| Formula | Space group | System | Theory | Remark | Result | experimental value |
|---|---|---|---|---|---|---|
| SnIn$_{3}$Sr$_{2}$ | Cm, No. 8 | - | r2SCAN | - | density of states within about 0.2 eV of the Fermi level 0.371 states/eV per atom; Drude plasma energy (mean over directions) 3.138 eV; resistivity times mean free path, ρλ (mean over directions) 28.60 10⁻¹⁶ Ω m² | - |
| V$_{3}$Te$_{2}$ | I4/mmm, No. 139 | - | LDA | - | lowest optical phonon at the zone centre (negative if imaginary) 43.31 cm⁻¹ | - |
| SbFeO$_{3}$ | Pm, No. 6 | - | PBEsol | not the ground state; without LO-TO splitting | highest zone-center phonon 631 cm-1 | - |
| RhPdZn2 | P4/mmm | - | HSE06 | doubtful: it includes the strain energy of another functional's geometry | formation energy -0.68 eV/atom | - |
| wurtzite ZnTe | P63mc | - | AM05+U | - | mean electronic relative permittivity 8.228; long-wavelength refractive index (mean over directions) 2.868 | ZnTe (F-43m): electronic permittivity 7.28; ZnTe (zincblende, F-43m): refractive index 3.06 (single crystal, at 589 nm, 298 K) |
| Fr2AuScBr2Cl4 | I4/mmm | - | TASK | - | calculated smallest direct gap 3.228 eV | - |
| L12 TiZn3 | Pm-3m | - | PET-OMAD-S (machine-learned potential) | - | Poisson's ratio (Hill average) 0.275 | - |
| ilmenite-type magnesium metagermanate | - | -3% uniaxial strain along [0001] | AM05 | - | volume 9.6 Å³/atom | unstrained MgGeO3 (R-3): volume 9.67 Å³/atom (diffraction) |
| Bi$_{2}$Ag$_{2}$SeTe$_{3}$ | C2/m, No. 12 | - | PBEsol | without LO-TO splitting | highest zone-center phonon 139 cm-1 | - |
| GaPtTa | F-43m, No. 216 | +2% uniaxial strain along [110] | DD-RSH-CAM | - | calculated band gap 1.05 eV | - |
| Sn2GeS5Se | P3m1 | - | rVV10 | - | lowest optical phonon at the zone centre (negative if imaginary) 22.05 cm⁻¹ | - |
| HfGaSe | P4/nmm | - | PBEsol | - | lowest optical phonon at the zone centre (negative if imaginary) 84.90 cm⁻¹; resistivity from phonons at 300 K (in the basal plane) 18.07 μΩ cm; resistivity from phonons at 300 K (along c) 151.1 μΩ cm; electron-phonon coupling constant λ 0.503; electrons' mean free path at 300 K 6.848 nm | - |
| W$_{2}$BiCuO$_{8}$ | P1, No. 1 | +1% biaxial strain in the (001) plane | PBEsol | - | calculated smallest direct gap 1.334 eV | unstrained W2BiCuO8 (P1): smallest direct gap 1.95 eV (powder, optical absorption) |
| Hf$_{5}$S$_{2}$Se$_{6}$Te$_{2}$ | P3m1, No. 156 | - | r2SCAN+rVV10 | - | volume 25.7 Å³/atom | - |
| Ga$_{2}$Re$_{2}$YC | P4/mmm, No. 123 | - | r2SCAN | - | formation energy -0.34 eV/atom | - |
| BaSrAl2Ga2O8 | P-3 | +0.5% biaxial strain in the (0001) plane | PET-MAD-S 1.6 (machine-learned potential) | - | volume 14.1 Å³/atom | - |
| PbSnAcKSe$_{4}$ | I-4m2, No. 119 | - | mBJ | - | electron effective mass 0.18 m_e | - |
| Pb$_{3}$Mg$_{2}$S$_{5}$ | R-3m, No. 166 | - | HSE06 | - | volume 22.8 Å³/atom | - |
| EuNi2Si2 | I4/mmm | - | r2SCAN | - | density of states within about 0.4 eV of the Fermi level 1.421 states/eV per atom; largest spin moment on one atom 6.705 μB | - |
| ScTe | P63/mmc | +0.8% biaxial strain in the (0001) plane | PET-OMat-S (machine-learned potential) | - | energy relative to the unstrained cell 0.754 meV/atom; mean in-plane stress, positive in tension 0.585 GPa | - |
| ZnIn2Se4 | Fd-3m | - | PBEsol | - | volume 24.5 Å³/atom | ZnIn2Se4 (I-4): volume 26.60 Å³/atom (diffraction) |
| Ni2CuGa3 | P-3m1 | - | r2SCAN | without LO-TO splitting | highest zone-center phonon 223 cm-1 | - |
| AlGaCu$_{2}$O$_{4}$ | Pnnm, No. 58 | - | PET-OMAD-S (machine-learned potential) | - | bulk modulus 171 GPa | - |
| BiVY$_{2}$O$_{8}$ | I-4m2, No. 119 | - | PBEsol | doubtful | electron effective mass 1.27 m_e | - |